[GLLB-SC] Cd2 Mg1 S3 (P3m1), under biaxial strain of +2.4% in the (0001) plane: calculated band gap = 3.01 eV
[DD-r2SCANH] beta-V2O5 (P21/m), +1.2% biaxial strain in the (001) plane: calculated band gap = 3.10 eV; vs measured: unstrained V2O5 (orthorhombic layered (Pmmn)): optical gap = 2.24 eV (optical transmission)
[DFT-LDA] Al2 Hf1 Zn3 (P4/mmm): calculated band gap = 0.00 eV
[HSE06 hybrid DFT] Sr2AsBr (R-3m), +3.6% biaxial strain in the (0001) plane: calculated band gap = 2.07 eV
[AM05] Ru4 Ti1 V3 (P4/mmm): calculated band gap = 0.00 eV
[PBEsol+D3(BJ)+U+SOC] Be5CdTe6 (P31m): calculated band gap = 1.64 eV
[rev-vdW-DF2] As1 Br1 Te1 (P3m1): calculated band gap = 0.86 eV
[SCAN+rVV10] C4 Mo1 Si1 V2 (P3m1), -1.5% (0001) biaxial strain, out-of-plane dimension fixed: calculated band gap = 0.00 eV
[DFT (PBEsol)] ordered Cs0.5Rb0.5Li2As0.5P0.5 (Pmm2): calculated band gap = 0.74 eV
[PBEsol+DMFT] VW2MoSi8 (P4/mmm): calculated band gap = 0.00 eV
[HSE12] Al4 Cu1 Rh1 (R-3m): calculated band gap = 0.00 eV
[HSE12s] LaAu2ZnGa (I-4m2): calculated band gap = 0.00 eV
[HSE06 hybrid DFT] ordered CsSnBr0.25Cl2.75 (Pm): calculated band gap = 3.81 eV
[MS2] B1 Ru3 Zr1 (Pm-3m): calculated band gap = 0.00 eV
[HSE06 hybrid DFT] Hf1 Mo1 S8 Sn2 (C2/m), under biaxial strain of +0.75% in the (010) plane: calculated band gap = 0.00 eV
[DD-RSH-CAM] wurtzite ZnS, +1.5% shear deformation between [0001] and [1-100]: calculated band gap = 4.13 eV; vs measured: unstrained ZnS (2H, P63mc): band gap = 3.91 eV (2 K, gap at Gamma)
[HSE06 hybrid DFT] In1 O4 V1 (Cmcm): calculated band gap = 4.72 eV
[DD-r2SCANH] CsH2I (Pmmn): calculated band gap = 7.12 eV
[HSE06 hybrid DFT] ordered BaZr0.5Ti0.5O3 (Fm-3m): calculated band gap = 3.90 eV; vs measured: BaZr0.5Ti0.5O3 (alloy, Pm-3m): band gap = 3.3 eV (diffuse reflectance)
[PBEsol+D3] Ag2 Ca1 Mg2 (I4/mmm): calculated band gap = 0.00 eV
[DFT (PBEsol)] Eu2Ag6AlGa3 (P-6m2): calculated band gap = 0.00 eV
[HSE06 hybrid DFT] ordered AgIn0.5Al0.5SSe (P1): calculated band gap = 1.91 eV
[RS-DDH+SOC] Ag1 Cd2 Cl2 F4 Tl1 (I4mm), at 1 GPa: calculated band gap = 3.84 eV
[LDA (VWN)] Bi2 Ni1 Pd8 Pt1 (C2/m): calculated band gap = 0.00 eV
[PBE0] ordered Hf0.25Zr0.5Ti0.25O2 (Cmm2): calculated band gap = 4.95 eV
[GW (G0W0@HSE06)] K1 Li1 Mg1 Se2 (I-4m2): calculated band gap = 4.36 eV
[HSE06 hybrid DFT] La1 Nb1 O8 Zr2 (I-4): calculated band gap = 5.14 eV
[HSE06 hybrid DFT] Ir2PdZn4 (I4/mmm): calculated band gap = 0.00 eV
[DFT (PBEsol)] Al2 O5 Si1 (Cmcm): calculated band gap = 5.60 eV; vs measured: Al2 O5 Si1 (Pnma): band gap = 9.1 eV (single crystal, XPS valence edge plus core-level electron energy loss onset)
[HSE06 hybrid DFT] BaFeCoP2 (I-4m2): calculated band gap = 0.00 eV
[GW (G0W0@r2SCAN)] ordered In0.25Al0.75P0.75Sb0.25 (P3m1): calculated band gap = 1.33 eV
[HSE06+D3(BJ)] Bi1 P3 S6 (P2_1/m): calculated band gap = 0.95 eV